DFT results

W2MoSi6 in C222, neutral W vacancy defect (v_W), 36-atom simulation cell, with respect to the elemental phases / MS2 (remark: doubtful: it includes the strain energy of another functional's geometry) / E_f: 2.44 eV
Bi-I / DFT (PBE) / cell volume per atom: 36.8 Å3/atom [experimental value: volume = 35.07 Å³/atom (78 K, diffraction)]
NbSnS2Se2 in P2/m, P substitutional on S (P_S), substituted fraction x = 1/8 / r2SCAN+rVV10 (remark: doubtful: it includes the strain energy of another functional's geometry) / substitution energy E_sub: 1.69 eV
TiIrSi2 (010) in P2_1/m, thickness t = 8.0 Å / DFT (PBEsol) / average nearest-neighbor distance: 2.407 Å / slab thickness between the outermost nuclei: 6.377 Å / closest atom–atom distance: 2.311 Å
LiCuPb (11-20) in P6_3/mmc, thickness t = 7.0 Å / r2SCAN meta-GGA (remark: doubtful: it includes the strain energy of another functional's geometry) / specific surface energy: 0.76 J/m^2
In2AlP2As in Cm, (010) surface, 10.3 Å film / SCAN / IP: 5.46 eV
Hf3C2N (110) in I4/mmm, thickness t = 4.6 Å / r2SCAN meta-GGA / N(E) within ~0.2 eV of EF: 0.247 states/eV per atom
Ca6SnGeO2 in Fm-3m, neutral Ca vacancy defect (v_Ca), 30-atom simulation cell, with respect to the elemental phases / DFT (PBEsol) / E_f: 2.32 eV
rock salt NaCl (110) in Fm-3m, thickness t = 12.1 Å / DFT (PBE) / specific surface energy: 0.32 J/m^2 [experimental value: NaCl (Fm-3m): surface energy = 0.3 J/m² (single crystal)]
BaSrHfTiO6 in Pmmm / DFT (PBE) / max. Γ phonon freq. (computed cell): 761.3 1/cm / hole effective mass mh* harmonically averaged over directions: 1.268 mₑ
TaGe2Sb (11-20) in R3m, thickness t = 3.7 Å / DFT (PBE) (remark: doubtful: it includes the strain energy of another functional's geometry) / specific surface energy: 0.68 J/m^2
AuBr in P42/ncm, sheet, 2 layers / vdW-DF-cx / IP: 5.38 eV